DFT results

PBE0@PBE predicts that CdZn₂Te₃ [P3m1, #156] has a theoretical minimum direct energy gap of 2.553 eV.
TPSS predicts that a two-dimensional structure of r-BN [R3m, #160] (1 monolayer) has a theoretical minimum direct energy gap of 4.828 eV. Experimentally, BN (hexagonal (h-BN), P63/mmc) has a smallest direct gap of 6.45 eV (film, doped, 300 K, photocurrent excitation spectroscopy).
HSE06 gives the (110) surface of Ge2N2O [Imm2] (8.8 Å film) a theoretical minimum direct energy gap of 3.143 eV.
HSEsol gives a two-dimensional structure of GeSb₂SeTe₃ [R3m, #160] (1 monolayer) a theoretical minimum direct energy gap of 0.519 eV.
PBE+D3(BJ) gives a sheet of HfSe2 [P63/mmc] (3 layers) a theoretical minimum direct energy gap of 0.925 eV. In the lab, bulk HfSe2 (1T, P-3m1) shows a smallest direct gap of 2.02 eV (reflectivity).
r2SCAN gives Li₃PS₄(100) surface [I-42m, #121] (slab thickness = 11.1 Å) a theoretical minimum direct energy gap of 2.643 eV.
PBEsol gives beta-Y₂Si₂O₇(110) surface (slab thickness = 5.4 Å) a theoretical minimum direct energy gap of 3.675 eV.
HSE06@PBE gives delta-GaSe [P63mc] a theoretical minimum direct energy gap of 1.693 eV. In experiments on GaSe (P63mc), the band gap is 3.5 eV (film, 1 layer, 77 K, scanning tunnelling spectroscopy).
HSE06@PBE predicts that a two-dimensional structure of CdTeMoO₆ [P-42₁m, #113] (2-layer) has a theoretical minimum direct energy gap of 4.727 eV. In experiments on bulk CdTeMoO6 (tetragonal, P-421m), the band gap is 3.59 eV.
HSE06 gives B₂AsSb(11-20) surface [R3m, #160] (slab thickness = 3.5 Å) a theoretical minimum direct energy gap of 2.179 eV.
PBE gives In₂AlP₂As [P3m1, #156] a theoretical minimum direct energy gap of 0.461 eV.
HSE06@PBE gives a sheet of α-SnSe [Pnma] (2 layers) a theoretical minimum direct energy gap of 1.461 eV. Measurements on bulk SnSe (orthorhombic (GeS-type, Pnma)) find a smallest direct gap of 1.07 eV (single crystal, 20 K, photoreflectance).